DFT results

crystal	symmetry	system	expt.	method	remark	result
Co1 Nb5 W4	P4/mmm	-	-	r2SCAN	-	reflectance R at λ = 589 nm 60.29 %; optical constant n at 589 nm 2.959; extinction coefficient at 589 nm 3.759; optical constant n at 193 nm 1.148; extinction coefficient at 193 nm 3.257
Ba1 I1 La1 O6	P312	-	-	HSE06	-	calculated Eg (direct) 3.781 eV; directional harmonic mean hole mass ⟨1/mh*⟩⁻¹ 1.371 m₀
Fe1 Mg1 Se1	P-3m1	-	-	HSE06+D3(BJ)	-	net magnetic moment μ 1.00 μB per atom
Ga8N3As4Sb	P3m1	-	-	r2SCAN	-	mean density of states in a window of roughly ±0.4 eV centred on EF 0.096 states/eV per atom
MnCu2	P21/m	-	-	BEEF-vdW	-	mean density of states in a window of roughly ±0.4 eV centred on EF 0.451 states/eV per atom; maximum local spin moment 3.224 Bohr magnetons
CaC₂-II	C2/c	at the lattice parameters of EuC₂	-	HSE12s	-	calculated band gap Eg 3.79 eV
W3Ru4Ti	I4/mmm	-	-	PET-OMat-S (machine-learned potential)	without LO-TO splitting	highest-frequency Γ mode without LO–TO splitting 281 cm^-1
Sb3Ga3N5As	P3m1	at 1 GPa	-	SCAN+rVV10	-	mean density of states in a window of roughly ±0.4 eV centred on EF 0.213 states/eV per atom
BaSrLi2S2F2	P4mm	-	-	PBEsol	without LO-TO splitting	highest-frequency Γ mode without LO–TO splitting 451 cm^-1
hexagonal Y₂O₃	P-3m1	-3% [11-20] uniaxial strain, lateral dimensions fixed	unstrained Y2O3 (Ia-3): band gap = 5.6 eV (approximate)	rMGGAC	-	calculated Eg (direct) 5.500 eV
TlNiF3	Pm-3m	on the lattice of TlPdF3	-	PBEsol	-	bulk modulus 44 GPa
C₁₆H₈F₆O₆S₂	P-1	-	-	GW (G₀W₀@PBE)	-	calculated band gap Eg 3.91 eV
Al5 Fe3	P4/mmm	-	-	PET-OMat-S (machine-learned potential)	-	mean atomic volume 12.5 Å3/atom
Ac2 Na1 Ru1 Se6	Fm-3m	-	-	PET-OMat-S (machine-learned potential)	not the ground state	min. optical phonon freq. at Γ (imag. as negative) -87.84 cm^-1
Ga2 O1 Sr6	Fm-3m	-	-	PBEsol	-	formation energy -0.70 eV per atom
gamma-Ge3N4	Fd-3m	-	-	PBEsol	-	median ħω of optical transitions 7.551 eV
Ni1 P2 U1	P4/nmm	-	-	PBEsol	-	mean atomic volume 15.3 Å3/atom
Cl4 Cs2 I2 Sn1	I4/mmm	-	-	r2SCAN	-	reflectance R at λ = 589 nm 11.68 %; optical constant n at 589 nm 2.037; extinction coefficient at 589 nm 0.048; optical constant n at 193 nm 2.065; extinction coefficient at 193 nm 1.043
Hf1 Se7 Sn4 Te3	P3m1	-	-	LDA	-	mean density of states in a window of roughly ±0.4 eV centred on EF 0.282 states/eV per atom
C22H16N2	P21/c	at 1 GPa	C22H16N2 (P21/c): a = 9.059, b = 7.515, c = 12.102 Å (single crystal, 120 K, single-crystal X-ray diffraction, on the paper's own axes)	HSE06+D3	-	lattice constant a 8.966 angstrom; lattice constant c 11.60 angstrom; ρ_calc 1.361 g/cm³; average nearest-neighbour interatomic distance 1.148 angstrom; shortest N–neighbor distance in the first coordination shell 1.322 angstrom; maximum first-shell N–neighbour separation r_max 1.339 angstrom
Br4 Cs2 F2 Ti1	C2/m	-	-	vdW-DF-cx	-	formation energy -2.51 eV per atom
Ta2 Te8 V1 W1	P3m1	(0001) in-plane biaxial strain of -0.8%	-	rev-vdW-DF2	doubtful	net magnetic moment μ 0.07 μB per atom
In3 Se2	R-3m	-	-	MS1	-	mean density of states in a window of roughly ±0.2 eV centred on EF 0.239 states/eV per atom
C₂H₉N₄Te₄P	Cc	-	-	HSE06+D3(BJ)	doubtful	electron band mass 1.01 m₀
Al1 Mg1 Y2	P4/mmm	-	-	HSE06	doubtful: it includes the strain energy of another functional's geometry	formation energy -0.35 eV per atom
Cd1 Hg1 Te4 Zn2	I-4	-	-	PET-MAD-S 1.6 (machine-learned potential)	-	min. optical phonon freq. at Γ (imag. as negative) 36.65 cm^-1
TiGeO4	I-4m2	-	-	r2SCAN	-	formation energy -2.52 eV per atom
Ag1 Au1 La2 Si2	P-6m2	-	-	HSE06	-	calculated band gap Eg 0.00 eV
Au1 Br4 Cl2 Cu1 Rb2	I4/mmm	under 0.5 GPa pressure	-	SevenNet-l3i5 (machine-learned potential)	-	mean atomic volume 30.6 Å3/atom
O3 Zn1 Zr1	Pnma	-	-	PBEsol	-	θD from elastic constants 540.2 K; directional harmonic mean hole mass ⟨1/mh*⟩⁻¹ 0.962 m₀
Ba2 Bi2 O7	C2/m	(010) in-plane biaxial strain of -1.2%	-	HSE06	-	calculated Eg (direct) 2.847 eV
Co4 Cu1 V5	P4/mmm	-	-	r2SCAN	-	elastic tensor component C33 330.6 GPa; elastic tensor component C44 110.2 GPa; Poisson's ratio (Voigt–Reuss–Hill average) 0.365; aggregate compressional wave velocity VP 6.315 km/s; aggregate shear-wave velocity VS 2.911 km/s; θD from elastic constants 431.2 K